With r²SCAN, we obtain for rutile VO2 [P42/mnm] a volume of 9.7 Å³ per atom. As measured, VO2 (P42/mnm) has a volume of 9.77 Å³/atom (diffraction).
With r²SCAN, we obtain for rhombohedral MgSi₂B₆ [No. 160] a volume of 12.8 Å³ per atom.